{"formula": "RbFeCl4", "sg": "P4/mmm", "xc": "PBEsol", "mass density [g/cc]": 2.759, "mean nearest-neighbour distance [Å]": 2.549, "lattice parameter a [Å]": 4.704, "lattice parameter c [Å]": 7.702, "mean distance between the Cl site and its first-shell neighbors [Å]": 2.337}
{"formula": "Pb2TiNbO6", "sg": "P4/mmm", "xc": "PBE", "mass density [g/cc]": 8.260, "mean nearest-neighbour distance [Å]": 2.157, "lattice parameter a [Å]": 4.031, "lattice parameter c [Å]": 8.056, "average of the 12 shortest interatomic distances from the Pb site [Å]": 2.852}
{"formula": "rock salt scandium mononitride", "case": "-2.4% strain applied along the [110] axis", "measured": "unstrained ScN (cubic, Fm-3m): density = 4.21 g/cm³ (theoretical density)", "xc": "PBEsol", "mass density [g/cc]": 4.468, "mean nearest-neighbour distance [Å]": 2.211, "shortest center-to-vertex distance in the N coordination polyhedron [Å]": 2.211, "longest center-to-vertex distance in the N coordination polyhedron [Å]": 2.242, "average lateral strain [%]": 0.463}
{"formula": "manganese gallium nitride", "sg": "Pm-3m, #221", "case": "ferromagnetic (111) planes stacked antiferromagnetically", "xc": "PBE", "mass density [g/cc]": 7.476, "mean nearest-neighbour distance [Å]": 2.053}
{"formula": "As2Ga2InN", "sg": "P3m1, #156", "xc": "PBEsol", "mass density [g/cc]": 5.682, "mean nearest-neighbour distance [Å]": 2.256, "lattice parameter a [Å]": 3.825, "lattice parameter c [Å]": 9.643, "average of the 4 shortest interatomic distances from the N site [Å]": 2.178}
{"formula": "Re2S3Se", "sg": "P-6m2, #187", "xc": "rev-vdW-DF2", "mass density [g/cc]": 8.420, "mean nearest-neighbour distance [Å]": 2.427, "lattice parameter a [Å]": 3.170, "average of the 6 shortest interatomic distances from the Re site [Å]": 2.445}
{"formula": "As6Nb5", "sg": "P63/mcm, #193", "xc": "r2SCAN", "mass density [g/cc]": 7.313, "mean nearest-neighbour distance [Å]": 2.598, "lattice parameter a [Å]": 6.271, "lattice parameter c [Å]": 12.19, "average of the 5 shortest interatomic distances from the As site [Å]": 2.617}
{"formula": "Ga2Hf6W", "sg": "P-62m, #189", "xc": "PBEsol", "mass density [g/cc]": 13.15, "mean nearest-neighbour distance [Å]": 2.785, "lattice parameter a [Å]": 7.448, "lattice parameter c [Å]": 3.665, "average of the 6 shortest interatomic distances from the W site [Å]": 2.679}
{"formula": "MgCuW2O8", "sg": "P2", "xc": "PBEsol", "mass density [g/cc]": 7.461, "mean nearest-neighbour distance [Å]": 1.883, "lattice parameter a [Å]": 4.646, "cell length b [Å]": 5.687, "lattice parameter c [Å]": 4.916, "angle between the a and c axes of the conventional cell [°]": 90.78}
{"formula": "w-indium(III) nitride", "measured": "density = 6.89 g/cm³ (298 K, Archimedean displacement), a = 3.548 Å (hexagonal, unstrained)", "xc": "PBEsol", "mass density [g/cc]": 6.946, "mean nearest-neighbour distance [Å]": 2.153, "lattice parameter a [Å]": 3.531, "lattice parameter c [Å]": 5.703, "average of the 4 shortest interatomic distances from the In site [Å]": 2.155}
{"formula": "β-Si3N4", "sg": "P63/m", "case": "started as P63", "measured": "density = 3.2 g/cm³ (ceramic, hot-pressed, >95% Si3N4), a = 7.602, c = 2.906 Å (150 K, diffraction)", "xc": "PBE", "mass density [g/cc]": 3.134, "mean nearest-neighbour distance [Å]": 1.744, "lattice parameter a [Å]": 7.661, "lattice parameter c [Å]": 2.925, "minimum pair distance r_min around Si sites [Å]": 1.742}
{"formula": "CHfNNb", "sg": "R3m, #160", "xc": "LDA", "mass density [g/cc]": 11.15, "mean nearest-neighbour distance [Å]": 2.217, "lattice parameter a [Å]": 3.148, "lattice parameter c [Å]": 15.49, "average of the 6 shortest interatomic distances from the Nb site [Å]": 2.222}
{"formula": "Zr3Si3N8", "sg": "R3", "xc": "PBE", "mass density [g/cc]": 4.635, "mean nearest-neighbour distance [Å]": 1.814, "lattice parameter a [Å]": 9.298, "lattice parameter c [Å]": 6.747, "average of the 4 shortest interatomic distances from the Si site [Å]": 1.785}
{"formula": "CGe5Si3Ta3", "sg": "P3m1, #156", "xc": "PBEsol", "mass density [g/cc]": 7.083, "mean nearest-neighbour distance [Å]": 2.319, "lattice parameter a [Å]": 3.598, "mean distance between the Ta site and its first-shell neighbors [Å]": 2.376}
{"formula": "Cd6S3SeTe2", "sg": "P3m1, #156", "xc": "PBE", "mass density [g/cc]": 5.101, "mean nearest-neighbour distance [Å]": 2.651, "lattice parameter a [Å]": 4.388, "lattice parameter c [Å]": 21.57, "average of the 4 shortest interatomic distances from the Cd site [Å]": 2.695}
{"formula": "HfMo4NbTa2", "sg": "P4/mmm, #123", "xc": "r2SCAN", "mass density [g/cc]": 12.43, "mean nearest-neighbour distance [Å]": 2.796, "lattice parameter a [Å]": 4.573, "lattice parameter c [Å]": 6.495, "average of the 8 shortest interatomic distances from the Ta site [Å]": 2.805}
{"formula": "N5Sc4Y", "sg": "R-3m, #166", "xc": "r2SCAN", "mass density [g/cc]": 4.652, "mean nearest-neighbour distance [Å]": 2.286, "lattice parameter a [Å]": 3.246, "lattice parameter c [Å]": 39.75, "average of the 6 shortest interatomic distances from the Y site [Å]": 2.372}
{"formula": "Cu2InO4Rb", "sg": "Amm2, #38", "xc": "PBEsol", "mass density [g/cc]": 5.939, "mean nearest-neighbour distance [Å]": 1.994, "lattice parameter a [Å]": 3.832, "cell length b [Å]": 3.457, "lattice parameter c [Å]": 16.52, "average of the 7 shortest interatomic distances from the Rb site [Å]": 2.635}
{"formula": "As3CoLa", "sg": "C2/m, #12", "xc": "PBEsol", "mass density [g/cc]": 6.018, "mean nearest-neighbour distance [Å]": 2.418, "lattice parameter a [Å]": 9.748, "cell length b [Å]": 4.770, "lattice parameter c [Å]": 10.04, "angle between the a and c axes of the conventional cell [°]": 92.48}
{"formula": "1T-platinum(IV) selenide", "measured": "density = 9.53 g/cm³, a = 3.728, c = 5.081 Å (1T)", "xc": "rVV10", "mass density [g/cc]": 8.972, "mean nearest-neighbour distance [Å]": 2.572, "lattice parameter a [Å]": 3.828, "lattice parameter c [Å]": 5.150, "average of the 6 shortest interatomic distances from the Pt site [Å]": 2.572}
{"formula": "CrNiB8", "sg": "C2/m", "xc": "PBEsol", "mass density [g/cc]": 4.377, "mean nearest-neighbour distance [Å]": 1.790, "lattice parameter a [Å]": 7.222, "cell length b [Å]": 2.960, "lattice parameter c [Å]": 7.055, "angle between the a and c axes of the conventional cell [°]": 97.30}
{"formula": "TaW2Zr", "sg": "P2/m, #10", "xc": "PBEsol", "mass density [g/cc]": 15.43, "mean nearest-neighbour distance [Å]": 2.792, "lattice parameter a [Å]": 2.822, "cell length b [Å]": 4.555, "lattice parameter c [Å]": 5.430, "angle between the a and c axes of the conventional cell [°]": 99.36}
{"formula": "CaSe3", "sg": "Pmm2, #25", "xc": "PBEsol", "mass density [g/cc]": 4.533, "mean nearest-neighbour distance [Å]": 2.680, "lattice parameter a [Å]": 4.523, "cell length b [Å]": 5.579, "lattice parameter c [Å]": 4.021, "mean distance between the Se site and its first-shell neighbors [Å]": 2.769}
{"formula": "InLiSe", "sg": "P4/mmm, #123", "xc": "PBEsol", "mass density [g/cc]": 4.539, "mean nearest-neighbour distance [Å]": 2.638, "lattice parameter a [Å]": 3.681, "lattice parameter c [Å]": 5.420, "average of the 6 shortest interatomic distances from the Se site [Å]": 2.638}